According to PET-OMat-S+D3(BJ) (machine-learned potential), rhombohedral Bi2Se3 (R-3m) (+1% biaxial strain in the (0001) plane) has a volume of 28.6 Å³/atom. Experiment gives unstrained Bi2Se3 (R-3m) a volume of 28.38 Å³/atom (diffraction). At the optB86b-vdW level, rock-salt VC (Fm-3m) shows a volume of 8.9 Å³/atom. When it is measured, the volume is 9.14 Å³/atom (diffraction). According to PET-OMat-S (machine-learned potential), Mn4Pd2AlBi (Cm) (remark: not the ground state) has a volume of 16.3 Å³/atom. According to PET-OMAD-S (machine-learned potential), Mo2PtAg (No. 25) (+1% axial strain in the [001] direction) has a volume of 15.3 Å³/atom.